HfTaNb2N4 (space group P2/m) by PBEsol → N(E) within ~0.2 eV of EF 0.392 states/eV per atom
GaAlP2 (space group P3m1), -1.2% isotropic strain within the (11-20) plane by LDA → hole conductivity effective mass (directional harmonic mean) 0.320 m_e, elastic strain energy 3.376 meV per atom, mean biaxial stress (tension positive) -2.288 GPa
InGaAs2 (space group P3m1) by PBEsol → frequency of the lowest Γ-point optical mode (negative values denote imaginary frequencies) 44.22 cm-1
NiMnSb (space group I-4m2) by PBEsol (remark: not the ground state) → N(E) within ~0.4 eV of EF 0.571 states/eV per atom, maximum local spin moment 3.710 μB; vs lab value: NiMnSb (F-43m): ordered moment = 3.79 μB (for Mn, 15 K, polarized neutron scattering)